DFT results

HSE06+D3 run on HgIn2S4 thiospinel finished: cell parameter a = 10.787 Å; vs experiment: a = 10.812 Å
B3LYP run on Tl4Ta2S11 in No. 2 finished: cell parameter a = 8.500 Å, lattice constant b = 9.588 Å, length of lattice vector c = 13.831 Å, unit cell angle ∠(b, c) = 71.79 deg, crystallographic angle β = 88.62 deg, γ = 83.82 deg
vdW-DF3-opt2 run on Sb5O7I in No. 14 finished: cell parameter a = 6.793 Å, lattice constant b = 12.599 Å, length of lattice vector c = 13.455 Å, crystallographic angle β = 121.31 deg
vdW-DF-cx run on wolframite-type ZnWO4 finished: cell parameter a = 4.672 Å, lattice constant b = 5.724 Å, length of lattice vector c = 4.921 Å, crystallographic angle β = 90.56 deg; vs experiment: a = 4.68, b = 5.712, c = 4.933 Å (wolframite, powder x-ray diffraction, on the paper's own axes)